Simulation summary

Compound	Symmetry	System	Method	Result	measured
zinc-blende InP	F-43m	-	evGW0 from r²SCAN	least direct gap by evGW0 1.51 eV	band gap 1.34 eV (298 K)
NiP	Cmc2₁, orthorhombic	(100) surface plane, spin polarisation off	r²SCAN	work function 5.21 eV	-
Sc₃AsS₃	Pm3̄m, cubic	(310) surface plane	r²SCAN	surface energy 0.75 J/m2	-
Ba₂AgScO₄	P4/mmm, tetragonal	-	r²SCAN	calculated band gap 2.32 eV	-
RbSbTeSe	R3m, rhombohedral	-	r²SCAN+rVV10	net magnetic moment 0.00 μB/atom	-
In₄Se₃	Pnnm, orthorhombic	-	r²SCAN+rVV10	shear modulus 18 GPa; Young's modulus 47 GPa	Young's modulus 47 GPa (ultrasonic pulse-echo)
GeAs₂O₇	P2₁, monoclinic	-	r²SCAN	net magnetic moment 0.00 μB/atom	-
Nb₁₅MoCo₁₆Sn₁₆	I4̄3m, cubic	(100) surface plane, spin polarisation off	r²SCAN	surface energy 2.39 J/m2	-
CuPF₆	R3̄, rhombohedral	-	HSE	calculated band gap 3.86 eV	-
B2 RuAl	Pm-3m	(110) surface	r²SCAN+rVV10	surface energy 2.72 J/m2	-
Ga2S3	P-3c1	-	r²SCAN+rVV10	volume 27.0 Å³/atom	Ga2S3 (Cc): volume 21.34 Å³/atom (294 K, diffraction)
Rh₄Hf₃Te₄	P4̄3m, cubic	(310) surface plane	r²SCAN	surface energy 1.33 J/m2	-
Gd₂Mo₃O₁₂	P2₁3, cubic	-	HSE	calculated band gap 5.60 eV	-
calcite-type InBO₃	-	element: O	r²SCAN, harmonic	root-mean-square displacement of O along one axis at 298 K by r2SCAN 0.078 Å	-
BaCu₉Al₄	I4/mcm, tetragonal	-	r²SCAN	shear modulus 44 GPa; Young's modulus 116 GPa	-
Hg₂Tl₇	P3̄m1, trigonal	-	r²SCAN+rVV10	density 11.96 g/cm³; energy above competing phases 7 meV/atom; cohesive energy 2.00 eV/atom; states at Fermi level 0.41 per eV per atom	-
Bi₂O₂S	I4/mmm, tetragonal	-	HSE	calculated band gap 1.55 eV	-
Na₁₁CuSi₁₂O₁₂N₁₂	P1, triclinic	-	HSE	calculated band gap 4.31 eV	-
CaTe₂O₂F₁₀	P1̄, triclinic	-	r²SCAN+rVV10	shear modulus 9 GPa; Young's modulus 22 GPa	-
AgBi₂TaTe₂O₁₀	P1̄, triclinic	-	HSE	volume 15.5 Å³/atom	-
TaCoIr2	P4/mmm	(112) surface, sites: 1	RPA, on RPBE's structures	adsorption energy of H in the RPA -0.87 eV	-
TaVC₂	I4₁/amd, tetragonal	(100) surface plane	r²SCAN	work function 3.92 eV	-
CsGaSe2-mC64	C2/c	-	the study of doping limits (r²SCAN+rVV10, against HSE06's band edges)	p-type doping limit above the valence-band top -0.33 eV; n-type doping limit below the conduction-band bottom 0.04 eV	-
Sc4AsSe3	P-3m1	-	r²SCAN	formation energy -1.80 eV/atom	-